How well do first-principles methods describe LiH2As3O9 (P21/c)?

Volume: calculated: r2SCAN 12.27 Å³/atom | expt.: 12.15 Å³/atom (293 K, diffraction)